Simulation summary

With optPBE-vdW, we obtain for 1T-PdSe$_{2}$ (at 1 GPa) (remark: without LO-TO splitting) a highest phonon wavenumber at q = 0 (without LO–TO splitting) of 214 1/cm. Measurements on PdSe2 (orthorhombic puckered pentagonal layered, Pbca) at ambient pressure find a highest zone-centre phonon of 271.5 cm⁻¹ (300 K, Raman). Calculations on Cd$_{2}$Pb$_{3}$S$_{5}$ (R$\bar{3}$m) with DFT (r2SCAN) (remark: doubtful) yield a conduction-band effective mass of 0.25 m₀. With DFT (r2SCAN), we obtain for Pt$_{7}$Te (Fm$\bar{3}$m) a density of states N(E) averaged over approximately E$_{F}$ ± 0.2 eV of 1.334 states/eV per atom. Calculations on AgGaSn$_{2}$ (P4/mmm) with hybrid DFT (HSE06) yield a density of states N(E) averaged over approximately E$_{F}$ ± 0.2 eV of 0.327 states/eV per atom and an average electron speed at the Fermi level of 10.81 10⁵ m/s. With DFT (r2SCAN), we obtain for ordered Zn$_{0.75}$Cd$_{0.25}$S$_{0.25}$Se$_{0.5}$Te$_{0.25}$ (P1) (under uniaxial strain of +1.6% in the [001] direction) an E(ε) − E(0) of 1.340 meV atom⁻¹ and a uniaxial stress (tension positive) of 1.095 GPa. Calculations on Hf2TiSb (P4/mmm) with DFT (PBEsol) (remark: without LO-TO splitting) yield a highest phonon wavenumber at q = 0 (without LO–TO splitting) of 228 1/cm. With optPBE-vdW, we obtain for Nb2Ta2CN3 (P3m1) (on the lattice of Nb2Mo2CN3) a density of states N(E) averaged over approximately E$_{F}$ ± 0.2 eV of 0.494 states/eV per atom. With DFT (r2SCAN), we obtain for Mo$_{2}$PSi (P4mm) a ρλ figure of merit for basal-plane transport of 12.83 10⁻¹⁶ Ω m² and a c-axis resistivity scaling figure of merit (ρ$_{0λ}$) of 13.84 10⁻¹⁶ Ω m².